First-principles data

SrCd₄ (I4/mmm, #139) was studied in MACE-MPA-0 (machine-learned potential), where its ΔEf equals -0.2 eV atom⁻¹.

AuAg₂In (P3m1, #156) was studied in DFT-PBEsol, where its ΔEf equals 0.0 eV atom⁻¹.

Ti₂HfCN₂ (I4/mmm, #139) was studied in DFT-PBEsol, where its ΔEf equals -1.5 eV atom⁻¹.

Within optB86b-vdW, PdAgSn2 (P-3m1) is found to have a ΔEf of -0.3 eV atom⁻¹.

WTaGe₂Si₂ (P4mm, #99) was studied in DFT-PBEsol, where its ΔEf equals -0.3 eV atom⁻¹.

Within DFT (r2SCAN), TiMoN (P3m1, #156) is found to have a ΔEf of -0.9 eV atom⁻¹.

Within DFT-PBE, ordered Nb₀.₅Ta₀.₅Co₃ (P-6m2, #187) is found to have a ΔEf of -0.2 eV atom⁻¹.

Measurements on LiZnN (F-43m) find a formation enthalpy of -137 kJ/mol (powder, high-temperature oxide melt drop solution calorimetry). Nowotny–Juza lithium zinc nitride was studied in DFT-PBEsol, where its ΔEf equals -0.4 eV atom⁻¹.

Cd2SSe (P-6m2) was studied in rSCAN (remark: doubtful: it includes the strain energy of another functional's geometry), where its ΔEf equals -0.6 eV atom⁻¹.

ordered ZnS₀.₅Se₀.₅ (P-6m2, #187) was studied in DFT-PBEsol, where its ΔEf equals -0.4 eV atom⁻¹.

Within DFT-PBEsol, Sc₂GaAlN₄ (R3m, #160) is found to have a ΔEf of -1.4 eV atom⁻¹.

Within revPBE, Ag₂CuTi (P3m1, #156) (remark: doubtful: it includes the strain energy of another functional's geometry) is found to have a ΔEf of 0.1 eV atom⁻¹.

Nb6InSn (Pm-3) was studied in rev-vdW-DF2, where its ΔEf equals 0.0 eV atom⁻¹.

NbRuRhCu (P4mm, #99) was studied in DFT-PBE, where its ΔEf equals -0.2 eV atom⁻¹.

Within r2SCAN+D3(BJ), CaGaC (P4/nmm, #129) is found to have a ΔEf of 0.2 eV atom⁻¹.

In the lab, RuAl (Pm-3m) shows a formation enthalpy of -124.1 kJ/mol (powder, direct synthesis calorimetry). ruthenium aluminide (RuAl) (P6₃/mmc, #194) was studied in PET-OMAD-S (machine-learned potential), where its ΔEf equals -0.4 eV atom⁻¹.